ordered InSe0.5S0.5 (space group Cm, No. 8), -1% uniaxial strain along [010] / LDA (VWN) / theoretical band gap Eg 1.0 eV
barium tungsten arsenide BaWAs3 (space group C2/m, No. 12) / DFT-PBEsol / ΘD (elastic) 192.7 K
Mo (space group Im-3m, No. 229), +0.8% biaxial strain in the (110) plane / DFT (LDA) / mean density of states in a window of roughly ±0.2 eV centred on EF 0.601 states/eV per atom / average electron speed at the Fermi level 8.128 10⁵ m/s / total energy per atom referenced to zero strain 3.051 meV per atom / avg. in-plane stress (+ = tension) 3.776 GPa
lithium copper vanadium sulfide LiCu2VS4 (space group P-42m, No. 111) / PET-OMat-S (machine-learned potential) / elastic stiffness c44 2.09 GPa / maximum phonon frequency at Γ (simulation cell) 467.7 cm^-1 / Poisson's ratio (Hill) 0.319
TaTi2S5Se (space group P3m1) / rVV10 / bulk modulus K 48 GPa
Be2PN3 (space group Cmc21, No. 36) / PET-OMAD-S (machine-learned potential) / bulk modulus K 220 GPa
YAlO3 (space group Pnma), -2.4% biaxial strain in the (001) plane / DFT-r2SCAN / V/N 10 Å3/atom; vs measured: unstrained YAlO3 (P63/mmc): volume 12.34 Å³/atom (diffraction)
Co-Ni-Ag compound CoNiAg4 (space group P4/mmm, No. 123) / MACE-MPA-0 (machine-learned potential) / elastic stiffness c44 55.83 GPa / Poisson's ratio (Hill) 0.336 / isotropic aggregate VP 4.035 km s⁻¹ / speed of sound (shear waves, polycrystal) 2.006 km s⁻¹ / ΘD (elastic) 267.8 K
barium calcium magnesium nitride Ba2CaMgN8 (space group C2, No. 5) / MS-PBEl / V/N 17 Å3/atom
cobalt ruthenium tungsten silicide Co4RuWSi4 (space group Cmmm, No. 65) / MACE-MPA-0 (machine-learned potential) / Voigt–Reuss–Hill shear modulus 37.13 GPa / polycrystalline Young's modulus (Hill) 105.2 GPa / maximum phonon frequency at Γ (simulation cell) 529.5 cm^-1 / Poisson's ratio (Hill) 0.416 / isotropic aggregate VP 5.427 km s⁻¹ / speed of sound (shear waves, polycrystal) 2.056 km s⁻¹
Al7As2Sb5 (space group R3m, No. 160), +2% uniaxial strain along [11-20] / DFT-HSE06 (remark: without LO-TO splitting) / highest Γ-point phonon frequency 368 cm^-1
strontium palladium phosphide SrPd2P2 (space group P4/mmm, No. 123) / LAK / formation energy -0.8 eV per atom